First-principles data

According to PET-OMat-S (machine-learned potential), AlAs2In3P2 in No. 8 has a formation energy of -0.3 eV/atom. At the PET-OMat-S (machine-learned potential) level, C4NbV3 in No. 221 shows a formation energy of -0.4 eV/atom. At the revPBE level, Nb3W in No. 51 (cell parameters taken from WMo3) shows a density of states within about 0.2 eV of the Fermi level of 0.893 states/eV per atom. According to PET-OMat-S (machine-learned potential), BGaInN4Sc in No. 10 has a volume of 13 Å³/atom. At the WC level, HfSiC2 in P3m1 (-3% biaxial strain in the (0001) plane) shows a calculated band gap of 0.6 eV. Experiment gives Si0.75Ge0.25 (diamond-type random alloy, Fd-3m) a highest zone-centre phonon of 502 cm⁻¹ (film, 300 K, Raman scattering). At the Tersoff (force field) level, GeSi3 in R3m (+4.5% biaxial strain in the (0001) plane, other dimensions held) (remark: without LO-TO splitting) shows a highest zone-center phonon frequency of 470 cm-1. At the PBE level, SnTe4Zn3 in No. 123 shows a calculated band gap of 0.0 eV. At the SevenNet-l3i5 (machine-learned potential) level, AsB2GaN2 in No. 156 shows a volume of 10 Å³/atom. According to PW91+SOC, WC-type NbN in P-6m2 has a density of states within about 0.2 eV of the Fermi level of 0.117 states/eV per atom. At the LDA level, MgSnN2 in R3m shows a formation energy of -0.5 eV/atom. At the r2SCAN+rVV10 level, Bi2LiNbO6 in No. 6 shows a calculated smallest direct gap of 3.027 eV. According to vdW-DF-cx, Ag3Hg in No. 221 has a density of states within about 0.2 eV of the Fermi level of 0.257 states/eV per atom and a mean Fermi velocity of 13.16 10⁵ m/s. At the SCAN level, AsGa2N in No. 156 ((10-10) in-plane biaxial strain of +1%) shows a calculated band gap of 0.0 eV. At the LDA level, Mn2NiPt in No. 47 (remark: doubtful) shows a longest distance from Pt to its first shell of neighbours of 2.636 Å. Experimentally, unstrained SiO2 (quartz, P3121) has a refractive index of 1.542 (single crystal, at 589.3 nm, birefringent). Experimentally, unstrained SiO2 (α-quartz, P3121) has an electronic permittivity of 2.4. At the PBEsol level, quartz (silica) in No. 154 (ε_[1-100] = -3%, uniaxial) shows a lowest optical phonon at the zone centre (negative if imaginary) of 122.8 cm⁻¹, a mean electronic relative permittivity of 2.517 and a long-wavelength refractive index (mean over directions) of 1.587. At the HSE06 level, BaHf2O6Sr in No. 25 shows a calculated band gap of 5.2 eV.